crystal	space group	system	method	remark	result	measured
CaPbC2O6	R-3, rhombohedral	cell parameters taken from CaCdC2O6	LDA+U	-	calculated smallest direct gap 4.204 eV	-
CoNi2TeO6	R3, rhombohedral	(0001) biaxial strain, ε = +1.5%	PET-OMat-S (machine-learned potential)	-	E_strained − E_unstrained 4.605 meV atom⁻¹; direction-averaged in-plane stress σip (positive for tension) 4.492 GPa	-
InTaS2Se2	-	2D sheet	r²SCAN	doubtful	electron affinity (EA) 5.3 eV	-
Hf2ZrTi3H6	Pm	-1.2% uniaxial strain along [001]	GGA-PBE	-	average volume per atom 11 Å³/atom	-
MoSSe	P-6m2, hexagonal	(0001) in-plane biaxial strain of +1.6%, no out-of-plane cell relaxation	HSE06	-	calculated E_gap 0.7 eV	MoSSe (P3m1): band gap = 1.96 eV (film, 1 layer, 13 K, scanning tunnelling spectroscopy)
Ba2PbSn3O9	P4/mmm, tetragonal	+3% uniaxial deformation along [100]	GGA-PBEsol	-	average electron effective mass 0.18 m0	-
Cd2ZnSSe2	I-4m2, tetragonal	-	LDA	-	calculated smallest direct gap 0.499 eV	-
GaAlO3	Cm, monoclinic	+2% uniaxial deformation along [001]	GGA-PBEsol	-	average volume per atom 10 Å³/atom	-
wolframite NiWO4	-	+3% uniaxial deformation along [100]	GGA-PBEsol	not the ground state	average volume per atom 11 Å³/atom	unstrained NiWO4 (P2/c): volume = 10.65 Å³/atom (diffraction)
SnGeSi2O8	Pmmm, orthorhombic	+1.5% uniaxial deformation along [010]	revPBE+D3(BJ)	-	average electron effective mass 0.28 m0	-
V2O5	I4/mmm, tetragonal	-	PW91	-	average volume per atom 16 Å³/atom	V2O5 (Pmmn): volume = 12.91 Å³/atom (diffraction)
GaAl2N3	P3m1, trigonal	-	GW (G₀W₀@PBE)	-	calculated E_gap 4.2 eV	GaAl2N3 (alloy, P63mc): band gap = 4.87 eV (film, optical transmittance and reflectance)
ScBi2SbTe6	R3m, rhombohedral	-	PET-MAD-S 1.6+D3(BJ) (machine-learned potential)	without LO-TO splitting	ω_max(Γ) 228 cm⁻¹	-
SrMg2Bi2	P-3m1, trigonal	-2.4% uniaxial deformation along [11-20]	GGA-PBEsol	-	E_strained − E_unstrained 3.423 meV atom⁻¹; axial stress under uniaxial loading (tensile positive) -1.396 GPa	-
GaB5N5As	P3m1, trigonal	-	LDA	-	electronic density of states near the Fermi level (within about 0.4 eV) 0.280 states/eV per atom	-
FeCoB2	Pmn21, orthorhombic	-	GGA-PBE	-	electronic density of states near the Fermi level (within about 0.2 eV) 0.607 states/eV per atom; spin polarization near EF -67.43 %; maximum local spin moment 1.168 μB	-